Simulation summary

With HISS, we obtain for In3Ga5Se5S3 [No. 156] (at 1 GPa) a calculated band-gap energy of 1.99 eV.
With HSE, we obtain for Sc5AuS8 [No. 216] a calculated band-gap energy of 1.83 eV.
With DFT-LDA, we obtain for ordered SnS0.75Te0.25 [No. 12] a calculated band-gap energy of 0.00 eV.
Calculations on AuInTe4 [No. 12] (-1.5% biaxial strain in the (001) plane) with r²SCAN yield a calculated band-gap energy of 0.00 eV.
With r²SCAN, we obtain for Ba3BrCl5 [Amm2] a calculated band-gap energy of 4.95 eV.
With SCAN0, we obtain for Ba2CuNiO4 [C2/m] a calculated band-gap energy of 4.12 eV.
With r²SCAN+SOC, we obtain for HfTaPdSb3 [No. 24] a calculated band-gap energy of 0.00 eV.
With BLYP, we obtain for Hf4AgN2S [P-6m2] a calculated band-gap energy of 0.00 eV.
In experiments on unstrained CdS (wurtzite, P63mc), the band gap is 2.5 eV. With HLE16, we obtain for hexagonal CdS (+0.75% shear strain between [0001] and [1-100]) a calculated band-gap energy of 2.63 eV.
With LAK, we obtain for TiCu2Al [No. 216] a calculated band-gap energy of 0.00 eV.
Experimentally, unstrained MoRh (phase not stated) has a band gap of 0 eV (a metal, no gap). With HISS, we obtain for B19 MoRh [Pmma] (+2.4% uniaxial strain along [010], other dimensions held) a calculated band-gap energy of 0.00 eV.
With HSE, we obtain for Ti4SnPN2 [P-6m2] a calculated band-gap energy of 0.00 eV.
With DD-RSH-CAM, we obtain for Mg2Cd3ZnSe6 [No. 21] a calculated band-gap energy of 2.85 eV.
Calculations on Ag3VTe4 [No. 215] (-2% biaxial strain in the (110) plane) with MN15-L yield a calculated band-gap energy of 0.65 eV.
Calculations on Mo3Ru2Cu [No. 123] with OFR2 yield a calculated band-gap energy of 0.00 eV.
Experiment gives unstrained KTa0.5Nb0.5O3 (alloy) a band gap of 3.6 eV. Calculations on K2TaNbO6 [No. 44] (+2% biaxial strain in the (010) plane) with optB86b-vdW yield a calculated band-gap energy of 2.39 eV.
With HSE, we obtain for LaYRu4 [No. 216] a calculated band-gap energy of 0.00 eV.
In experiments on unstrained ZnS (2H, P63mc), the band gap is 3.91 eV (2 K, gap at Gamma). Calculations on wurtzite ZnS [P63mc] (+1.5% shear strain between [0001] and [11-20]) with HSE yield a calculated band-gap energy of 3.44 eV.
With HSE06+D3(BJ), we obtain for Zr3Se5Te [No. 156] a calculated band-gap energy of 0.00 eV.
With MS-B86bl, we obtain for ZnAlSiN3 [No. 4] a calculated band-gap energy of 3.54 eV.
Calculations on SbGaSe2Te [Cm] with HSE12 yield a calculated band-gap energy of 0.51 eV.
Calculations on PdNiTe4 [P2/m] (+4.5% shear strain between [001] and [010]) with PBEsol+DMFT yield a calculated band-gap energy of 0.00 eV.
Calculations on Cu2HgGeTe3Se [No. 8] with HSE (remark: doubtful) yield a calculated band-gap energy of 0.31 eV.
With HSE, we obtain for V4ZnInN2 [P-6m2] a calculated band-gap energy of 0.00 eV.
Calculations on Mg4GeSe5 [No. 87] (+1.5% biaxial strain in the (001) plane, other dimensions held) with HSE yield a calculated band-gap energy of 1.55 eV.
When Mn2CoGa (F-43m) is measured, the band gap is 0 eV (metallic, no gap). With HSE, we obtain for Mn2CoGa [No. 99] (remark: doubtful: it relaxed to a cell whose proportions differ from the given one's by over 8%) a calculated band-gap energy of 0.00 eV.
With GGA-PBEsol, we obtain for BaMnPF [No. 129] a calculated band-gap energy of 0.00 eV.
Calculations on TiSiO4 [Cmmm] (+4.5% shear strain between [010] and [001]) with GGA-PBEsol yield a calculated band-gap energy of 1.03 eV.
Measurements on unstrained Zr3N4 (cubic Th3P4 type, I-43d) find a band gap of 1.6 eV (direct; spectroscopy combined with theory, soft X-ray spectroscopy). Calculations on c-Zr3N4 [No. 220] (+1% biaxial strain in the (110) plane, other dimensions held) with DD-RSH-CAM yield a calculated band-gap energy of 1.54 eV.
With MS-B86bl, we obtain for MgIr3 [Imm2] (-2.25% biaxial strain in the (001) plane) a calculated band-gap energy of 0.00 eV.
With r²SCAN, we obtain for BeCd4Se5 [R3m] a calculated band-gap energy of 1.25 eV.
Calculations on In2AlGaPAs3 [No. 8] with B3PW91 yield a calculated band-gap energy of 1.56 eV.